Simulation summary

formula; symmetry; case; measured; functional; remark; result
orthorhombic Sc6Mg5Sn intermetallic; #65; -; -; r2SCAN; -; "ρ_calc 3.09 g/cm3; ΔE vs. competing phases 15 meV per atom; cohesive energy per atom 3.18 eV per atom; Fermi-level density of states 0.73 per eV per atom"
monoclinic ZnInGeAs3; #8; Os dopant on an In site; -; a hydrogen-like model (on r2SCAN+rVV10's band mass); a hydrogen-like estimate; "depth of the defect donor level from the conduction band edge (HSE06 hybrid functional) 0.00 eV; deepest defect energy level above the VBM or below the CBM, whichever is closer (DFT-HSE06) 0.00 eV"
orthorhombic Dy4Ni3Ga intermetallic; #25; -; -; r2SCAN; -; "ρ_calc 9.08 g/cm3; ΔE vs. competing phases 23 meV per atom; Fermi-level density of states 0.57 per eV per atom"
cubic Ti4C3N; #221; (100) face; -; RPBE; -; "H adsorption energy (RPBE) -0.15 eV; ΔE_ads(OH) at the RPBE level 0.018 eV; RPBE adsorption energy difference ΔE_H − ΔE_OH -0.17 eV"
orthorhombic Sr2Pt2Cd intermetallic; #71; -; -; r2SCAN; -; bulk modulus K 69 GPa
Hf3Pt3Zn2; P63/mcm; -; -; r2SCAN; -; formation energy from the elements -0.9 eV per atom
LiCaNi2Ge2; P-3m1; (0001) surface; -; PET-MAD, on structures that it relaxed and DFT didn't; on the Ca side of (0001); energy barrier for dissociating gaseous H2 on the surface from a machine learning force field (MLFF), with structures optimised by the same model 0.00 eV
orthorhombic cadmium metastannate (CdSnO3); #62; -; -; HSEsol; -; formation energy from the elements -1.5 eV per atom
tetragonal barium yttrium tantalate (Ba2YTaO6); #87; (110) face; -; r2SCAN; -; γ_surf 1.1 J m-2
cubic CaMg3 intermetallic; #225; -; -; r2SCAN; -; average vacancy-set energy 0.40 eV
orthorhombic ordered Ba0.5Sr0.5Zr0.0625Ti0.9375O3; #44; (001) face, alternative termination; -; r2SCAN; may be polar; γ_surf 1.3 J m-2
TbNi4Si; Cmmm; (201) surface, no spin; -; r2SCAN; -; γ_surf 2.0 J m-2
1T-zirconium ditelluride; -; -; density = 6.38 g/cm³; optB86b-vdW; -; "ρ_calc 6.45 g/cm3; ΔE vs. competing phases -51 meV per atom; Fermi-level density of states 0.32 per eV per atom"
monoclinic V8NH2; #12; (111) face; -; r2SCAN; -; γ_surf 2.8 J m-2
monoclinic thorium magnesium carbide (Th8MgC5); #12; -; -; r2SCAN; -; bulk modulus K 73 GPa
orthorhombic Y3Sn5 intermetallic; #43; -; -; r2SCAN; -; magnetization M 0.0 μB per atom
tetragonal Ta2Ru3 intermetallic; #139; -; -; r2SCAN; the magnetic order is undecided; "maximum on-site magnetic moment 0.26 μ_B; saturation magnetization 0.07 T; absolute value of the spin polarization at EF 44 %; energetic preference for ferromagnetism over the lowest-lying alternative ordering 1 meV per magnetic atom"
orthorhombic SrIn2Te2Se2; #66; -; -; G₀W₀@r2SCAN (with r2SCAN's spin-orbit coupling added); -; "calculated G0W0+SOC direct band gap 2.88 eV; calculated G₀W₀+SOC gap difference Eg(direct) − Eg(fundamental) 0.42 eV"
tetragonal AgAl3P2Te2; #115; -; -; r2SCAN+rVV10; -; "shear elastic modulus 26 GPa; Young's modulus (Y) 69 GPa"
RbAg15Ga16Se24S8; P1; (110) surface; -; r2SCAN; -; γ_surf 0.4 J m-2
chalcopyrite copper aluminum disulfide; -; -; -; HSE06; -; "valence band complexity factor Nv*K* from HSE06 0.9; mh* in the lightest direction (HSE06) 0.97 m_0; largest eigenvalue of the HSE06 hole effective mass tensor 1.50 m_0; smallest HSE06 direct gap between the top two valence bands near the band edge 0.10 eV; assured hole complexity factor calculated with the HSE06 hybrid functional 0.9; assured DOS mass md* for holes from HSE06 1.19 m_0"
monoclinic Rb(O2)3; #15; (101) face; -; r2SCAN; perhaps lowered by a distortion; γ_surf 0.2 J m-2
tetragonal rubidium calcium fluoride (Rb2CaF4); #139; (001) face; -; r2SCAN; -; ionization potential 6.8 eV
orthorhombic HfCoZn intermetallic; #74; (101) face, slab: large; -; r2SCAN; -; "H adsorption energy (r2SCAN) -1.06 eV; DFT-r2SCAN OH adsorption energy -2.749 eV; difference in adsorption energy (H minus OH) at the r2SCAN level 1.68 eV"
Heusler Co2FeSi; -; -; ordered moment = 2.6 μB (L2_1 full Heusler, for Fe, 300 K, XMCD at L2), saturation magnetisation = 1.546 T (bulk); r2SCAN; -; "maximum on-site magnetic moment 3.10 μ_B; saturation magnetization 1.59 T; absolute value of the spin polarization at EF 70 %"
hexagonal Ca2Mg12Pt7 intermetallic; #174; (21-30) face; -; r2SCAN; perhaps lowered by a distortion; γ_surf 1.0 J m-2
tetragonal RuBe3 intermetallic; #139; (213) face; -; r2SCAN; -; electron work function 4.7 eV
monoclinic barium vanadium oxide (BaV3O8); #11; -; -; r2SCAN+U+rVV10; -; "shear elastic modulus 33 GPa; Young's modulus (Y) 87 GPa"
L21 Co2TaGa; -; -; -; r2SCAN; -; "ρ_calc 11.87 g/cm3; ΔE vs. competing phases -112 meV per atom; cohesive energy per atom 5.40 eV per atom; Fermi-level density of states 0.18 per eV per atom"
NaSrTa2O6; Cmmm; (110) surface; -; r2SCAN; -; γ_surf 1.3 J m-2
trigonal titanium gallium carbide (Ti3Ga2C2); #164; -; -; r2SCAN; -; bulk modulus K 146 GPa
rhombohedral zinc manganese hafnium oxide (Zn16MnHf15O48); #146; -; -; r2SCAN; -; calculated band-gap energy 2.7 eV